DFT results

[LDA] fcc cobalt metal: elastic tensor component C12 = 216.9 GPa, elastic tensor component C44 = 173.6 GPa, maximum site-projected spin moment = 1.660 μ_B; vs measured: C12 160 GPa (298 K), C44 92 GPa (298 K); Co (cubic close-packed (fcc), nanocrystalline, Fm-3m): ordered moment 1.8 μB (film, 21.6 nm, for Co, 300 K, SQUID magnetometry)
[revPBE] bcc Fe (space group Im-3m): elastic tensor component C12 = 137.2 GPa, elastic tensor component C44 = 89.43 GPa, maximum site-projected spin moment = 2.287 μ_B, Hill-averaged Poisson ratio = 0.312, longitudinal wave velocity of the polycrystalline aggregate = 5.899 km/s, polycrystalline transverse sound velocity = 3.082 km/s; vs measured: C12 146 GPa (α, 298 K), C44 112 GPa (bcc, extrapolated to 0 K), ordered moment 2.175 μB (α, for Fe, 300 K, spin moment), Poisson's ratio 0.29 (α, 298 K), longitudinal speed of sound 5912 m/s (bcc, polycrystal), transverse speed of sound 3230 m/s, or 3.23 km/s (from measured elastic properties)